Calculated properties

When the Zn-Cu-Al compound ZnCuAl (space group Ama2) is calculated with DFT-HSE06, the average DOS within approximately ±0.2 eV of the Fermi level is 0.115 states/eV per atom.
When Sc₄As₃Te (space group Cmmm) is calculated with DFT-HSE06, the average DOS within approximately ±0.2 eV of the Fermi level is 0.231 states/eV per atom, the G_VRH is 58.55 GPa, the E_VRH is 143.7 GPa, the Poisson's ratio (Voigt–Reuss–Hill average) is 0.227, the v_L (polycrystal) is 5.680 km s⁻¹ and the isotropic aggregate V_S is 3.376 km s⁻¹.
When Sc3Se2Te2 (space group C2/m) is calculated with DFT-r2SCAN, the average DOS within approximately ±0.2 eV of the Fermi level is 0.412 states/eV per atom.
We ran DFT-PBEsol on the Ti-Zn-Al compound TiZnAl₂ (space group I4/mmm) and found that its average DOS within approximately ±0.2 eV of the Fermi level is 0.826 states/eV per atom, its ⟨v_F⟩ is 3.745 10⁵ m/s, its G_VRH is 69.84 GPa, its E_VRH is 172.6 GPa, its elastic constant C11 is 170.1 GPa and its elastic constant C12 is 102.8 GPa.
We ran r²SCAN+D3(BJ) on ordered Sn₀.₂₅Ge₀.₇₅ (space group P3m1) (-3% strain along the [112̄0] axis, no transverse cell relaxation) and found that its average DOS within approximately ±0.2 eV of the Fermi level is 0.056 states/eV per atom.
When the Mg-Ti-Ga compound MgTiGa₂ (space group P4/mmm) (uniaxially strained by +0.8% along [001]) is calculated with MS2, the average DOS within approximately ±0.2 eV of the Fermi level is 0.361 states/eV per atom, the ⟨v_F⟩ is 5.511 10⁵ m/s, the ΔE vs. the undeformed cell is 0.363 meV per atom and the uniaxial stress σ (positive in tension) is 1.159 GPa.
When Ba2CuO3 (space group Immm) (+1.5% biaxial strain in the (001) plane) is calculated with DFT-r2SCAN, the average DOS within approximately ±0.2 eV of the Fermi level is 0.115 states/eV per atom, the ΔE vs. the undeformed cell is 3.507 meV per atom and the direction-averaged in-plane stress σ_ip (positive for tension) is 2.130 GPa.
We ran optB88-vdW on Lu₃YO (lutetium yttrium oxide) (space group Pm3̄m) (pressurized to 0.5 GPa) and found that its average DOS within approximately ±0.2 eV of the Fermi level is 1.170 states/eV per atom.
We ran DFT-PBEsol on the V-Co-Al compound V₂Co₃Al (space group P4/mmm) and found that its average DOS within approximately ±0.2 eV of the Fermi level is 0.823 states/eV per atom, its spin polarisation in the vicinity of the Fermi level is 58.92 %, its G_VRH is 89.81 GPa, its E_VRH is 235.3 GPa, its elastic constant C11 is 273.2 GPa and its elastic constant C12 is 172.6 GPa.
When the Pt-Cu-Al compound PtCu₂Al (space group F4̄3m) is calculated with DFT (LDA), the average DOS within approximately ±0.2 eV of the Fermi level is 0.314 states/eV per atom and the ⟨v_F⟩ is 10.27 10⁵ m/s.
We ran DFT-r2SCAN on Cu3Te2 (space group P-3m1) (on the lattice of Ag3Te2) and found that its average DOS within approximately ±0.2 eV of the Fermi level is 0.503 states/eV per atom, its ħω_p (directional average) is 3.423 eV, its unscreened plasma energy in the basal plane is 3.628 eV, its ħω_p,c is 2.969 eV, its ρ × λ (directional average) is 21.41 10⁻¹⁶ Ω m² and its ρλ perpendicular to the c-axis is 20.11 10⁻¹⁶ Ω m².
We ran DFT-PBEsol on NbSiC₂ (space group P6₃mc) and found that its average DOS within approximately ±0.2 eV of the Fermi level is 0.434 states/eV per atom, its G_VRH is 81.93 GPa, its E_VRH is 216.3 GPa, its elastic constant C11 is 361.7 GPa, its elastic constant C12 is 116.4 GPa and its elastic constant C13 is 113.8 GPa.
We ran PBEsol+SOC on TiRhZn (space group P4mm) and found that its average DOS within approximately ±0.2 eV of the Fermi level is 0.583 states/eV per atom.
We ran r²SCAN+SOC on the Ca-La-Co-Ni compound Ca₂La₄CoNi₃ (space group Cm) and found that its average DOS within approximately ±0.2 eV of the Fermi level is 0.800 states/eV per atom.
When MoNb (space group Fd-3m) (on the lattice of TaNb) is calculated with LAK, the average DOS within approximately ±0.2 eV of the Fermi level is 0.887 states/eV per atom.
When the Lu-Sc-In compound LuScIn (space group P4/nmm) is calculated with DFT-HSE06, the average DOS within approximately ±0.2 eV of the Fermi level is 0.661 states/eV per atom.
We ran DFT-PBEsol on In₂Si (indium silicide) (space group I4/mcm) (using the In₂Al cell parameters) and found that its average DOS within approximately ±0.2 eV of the Fermi level is 0.414 states/eV per atom, its ħω_p (directional average) is 8.804 eV, its unscreened plasma energy in the basal plane is 8.386 eV, its ħω_p,c is 9.587 eV, its ρ × λ (directional average) is 7.955 10⁻¹⁶ Ω m² and its ρλ perpendicular to the c-axis is 8.659 10⁻¹⁶ Ω m².
We ran TM on NbPd2 (space group Immm) (at 4 GPa) and found that its average DOS within approximately ±0.2 eV of the Fermi level is 0.604 states/eV per atom and its ⟨v_F⟩ is 5.618 10⁵ m/s.
We ran DFT-HSE06 on the Sc-Pt-Zn-Ga compound ScPt₂Zn₂Ga₂ (space group R3̄m) and found that its average DOS within approximately ±0.2 eV of the Fermi level is 0.295 states/eV per atom.
When NbCo2Cu (space group P4/mmm) (on the lattice of NbRh2Cu) is calculated with DFT (LDA), the average DOS within approximately ±0.2 eV of the Fermi level is 0.273 states/eV per atom, the ⟨v_F⟩ is 3.416 10⁵ m/s and the largest single-site spin moment (m_max) is 0.000 Bohr magnetons.
When Ca₂AlSi₃ (calcium aluminum silicide) (space group Imm2) is calculated with HISS, the average DOS within approximately ±0.2 eV of the Fermi level is 0.270 states/eV per atom.
When BaMn₂P₂ (barium manganese phosphide) (space group P3̄m1) is calculated with LDA+U, the average DOS within approximately ±0.2 eV of the Fermi level is 0.768 states/eV per atom, the spin polarisation in the vicinity of the Fermi level is -2.37 % and the largest single-site spin moment (m_max) is 1.590 Bohr magnetons. In the lab, BaMn2P2 (I4/mmm) shows an ordered moment of 4.2 μB (for Mn, give or take 0.1, at a low temperature).
When the V-Mo-Pd compound V₂MoPd (space group P4/nmm) is calculated with DFT (LDA), the average DOS within approximately ±0.2 eV of the Fermi level is 0.759 states/eV per atom.
We ran rSCAN on HfV2In4 (space group I4/mmm) and found that its average DOS within approximately ±0.2 eV of the Fermi level is 0.481 states/eV per atom.